Calculated properties

Compound  Space group  System  Functional  Remark  Result  expt.
trigonal S4SnW  P-3m1  P_S center (site 3 of 4), substituted fraction x = 1/24  r2SCAN0  doubtful: the moment doesn't fit the electron count, so bands are partly filled on this k-mesh  calculated electronic gap between occupied and empty levels 0.000 eV; M_tot per cell 0.778 μ_B; largest single-site spin moment (m_max) 0.133 μ_B  -
tetragonal PdPt8  I4/mmm  (110) surface plane, d_slab = 17.6 Å  BEEF-vdW  -  WF 5.85 eV  -
monoclinic ordered In0.5Ga0.5S  C2/c  (001) surface plane, d_slab = 11.9 Å  r2SCAN+SOC  -  valence band maximum below the vacuum level 5.10 eV  -
hexagonal Fe3GaGe2  P6/mmm  v_Ge[0] center, calculated in a cell of 36 atoms  r²SCAN  -  average outward movement of the atoms coordinating the defect site -0.018 Å; largest host-atom relaxation distance 0.093 Å  -
rhombohedral BaFO2  R3m  F_i[0] center, 32-atom supercell, referenced to the pure elements  PBEsol  -  formation energy -2.00 eV  -
BaGeO3  P212121  (100) surface, 9.1 Å film  PBEsol  -  valence band maximum below the vacuum level 5.49 eV  -
orthorhombic CrSi2  Fddd  (001) surface plane, d_slab = 10.5 Å  PBEsol  -  total magnetic moment per atom 0.27 μB/atom  -
LaCuPdSb2  Cmme  Bi substituting for Sb (4-fold site), 1 in 12  r²SCAN  -  DOS near E_F (about ±0.4 eV) 0.387 states/eV per atom  -
NiAs-type AlP  -  -  PBEsol+D3  -  DOS near E_F (about ±0.4 eV) 0.184 states/eV per atom  -
cubic Ag2AlY  Fm-3m  (110) surface plane, d_slab = 7.1 Å  HISS  -  DOS near E_F (about ±0.2 eV) 0.421 states/eV per atom  -
tetragonal InSn2Y2  P4/mbm  (100) surface plane, d_slab = 11.6 Å  LDA  doubtful: it includes the strain energy of another functional's geometry  γ_surf 0.95 J m-2  -
monoclinic ordered HfS1.6Se0.4  C2/m  sheet, layer count 1  rVV10  -  formation energy per atom -1.52 eV/atom  -
monoclinic AsBa2NZn  P21/m  (010) surface plane, d_slab = 8.3 Å  HISS  -  calculated minimum direct energy gap 1.535 eV  -
rhombohedral ordered IrAsTe0.75Se0.25  R3  -  HSE06  -  formation energy per atom -0.67 eV/atom  -
MgVO3  Cmcm  Si substituting for Mg, 1 in 6  DD-PBE0  -  calculated electronic gap between occupied and empty levels 1.698 eV; M_tot per cell 8 μ_B; largest single-site spin moment (m_max) 1.565 μ_B  -
B-O5Ta2  C2/c  (001) surface plane, d_slab = 10.7 Å  HSE06  -  conduction band minimum below the vacuum level 5.12 eV  O5Ta2 (phase not stated): electron affinity = 3.2 eV
rhombohedral perovskite GaLaO3  -  Te_Ga center, substituted fraction x = 1/6  PBEsol  -  calculated electronic gap between occupied and empty levels 0.000 eV  -
orthorhombic AgCu2PS4  Pmn21  Mn_P center, substituted fraction x = 1/4  r²SCAN  -  M_tot per cell 2 μ_B; largest single-site spin moment (m_max) 2.711 μ_B  -
monoclinic Al7Co2Fe2  C2/m  -  PBEsol  -  DOS near E_F (about ±0.4 eV) 0.601 states/eV per atom; spin polarisation in the vicinity of the Fermi level -13.85 %; largest single-site spin moment (m_max) 0.933 μ_B  -
TiCu3Al2  P63/mmc  Si substituting for Al, 1 in 12  r²SCAN  -  DOS near E_F (about ±0.4 eV) 0.436 states/eV per atom  -
inverse Heusler CoFe2Ge  -  (110) surface plane, d_slab = 8.0 Å  r2SCAN+rVV10  -  WF 4.70 eV  -
HfZr2Se3Te3  P3m1  Bi substituting for Te (site 3 of 3), 1 in 12  r²SCAN  -  DOS near E_F (about ±0.4 eV) 0.244 states/eV per atom  -
tetragonal AgHg2InSe4  I-42m  v_In[0] center, calculated in a cell of 32 atoms  PBEsol  -  average outward movement of the atoms coordinating the defect site -0.231 Å; largest host-atom relaxation distance 0.240 Å  -
YMn2GeSi  -  (100) film, about 8 Å thick  PBEsol  -  WF 4.25 eV  -
Ag2InGaSe2Te2  C2  (100) surface, 9.3 Å film  r2SCAN+D4  doubtful: it includes the strain energy of another functional's geometry  γ_surf 0.54 J m-2  -
triclinic Ca3Cu8Ga3  P-1  Sc_Ca center (15-fold site), substituted fraction x = 1/6  r²SCAN  -  unit-cell parameter a 4.174 Å; length of lattice vector b 7.801 Å; lattice parameter c 7.904 Å; average distance from the dopant site to its 15 nearest neighbors 2.977 Å; change in cell volume per atom -2.080 %  -
cotunnite HfO2  Pnma  Au substituting for Hf, 1 in 8  SOGGA11  -  ΔE_sub 12.87 eV  -
Cs4AuBr3  Cmmm  neutral Au vacancy, 32-atom cell  r2SCAN+D3(BJ)-ATM  -  M_tot per cell 1 μ_B; largest single-site spin moment (m_max) 0.023 μ_B  -
rhombohedral CrNaSe2  R3m  -  r2SCAN+SOC  -  total magnetic moment per atom 0.75 μB/atom  CrNaSe2 (R-3m): saturation moment per atom = 0.75 μB (single crystal, in a saturating field, 2 K, SQUID magnetometry)
tetragonal Al8ScV4  I4/mmm  Ga_Al center (10-fold site), substituted fraction x = 1/16  HSE06  -  DOS near E_F (about ±0.4 eV) 0.358 states/eV per atom  -
tetragonal Co3Ta  I4/mmm  (100) surface plane, d_slab = 7.2 Å  HISS  -  total magnetic moment per atom 1.15 μB/atom  -
ScInMnMoO6  R3  -  PET-OMat-S (machine-learned potential)  -  bulk modulus 153 GPa  -